| crystal | space group | system | theory | atomic volume [A^3/atom] | experimental value |
|---|---|---|---|---|---|
| triclinic C18H16Cl2N4Pd | #2 | - | PET-OMat-S+D3(BJ) (machine-learned potential) | 10 | volume = 10.46 Å³/atom (100 K, diffraction) |
| monoclinic IrAg2Cu2Al5 | #8 | - | r²SCAN | 15 | - |
| orthorhombic SrCuF4 | #63 | - | PET-OMat-S (machine-learned potential) | 14 | SrCuF4 (I4/mcm): volume = 14.16 Å³/atom (diffraction) |
| hexagonal Zr2BiN | #194 | - | GGA-PBEsol | 18 | - |
| Zn2Hg2SSe3 | P3m1 | +1.6% biaxial strain in the (0001) plane | LDA | 24 | - |
| cubic HfPt2Al | #225 | - | r²SCAN | 17 | - |
| tetragonal KNaAl2Ge2 | #99 | pressurized to 8 GPa | rev-vdW-DF2 | 20 | - |
| trigonal SnPb2S3 | #164 | - | r²SCAN | 26 | - |
| bixbyite In2O3 | - | -0.75% equibiaxial strain in (111) | GGA-PBEsol | 13 | unstrained In2O3 (Ia-3): volume = 12.94 Å³/atom (diffraction) |
| Mg3Pd4Ga2 | P-3m1 | - | GGA-PBEsol | 15 | - |
| monoclinic PdNb2Se6 | #12 | -1.5% equibiaxial strain in (100) | rev-vdW-DF2 | 21 | - |
| trigonal Zr2TiSe3Te3 | #156 | pressurized to 1.5 GPa | r2SCAN+D3(BJ) | 26 | - |
| trigonal LaPtGaO6 | #149 | - | MACE-MPA-0 (machine-learned potential) | 14 | - |
| Ni4Al | I4/m | - | MS-PBEl | 11 | - |
| trigonal Sc2CuGaO5 | #156 | - | rev-vdW-DF2 | 12 | - |
| AlB2-type TaB2 | - | - | rev-vdW-DF2 | 9 | volume = 8.98 Å³/atom (diffraction) |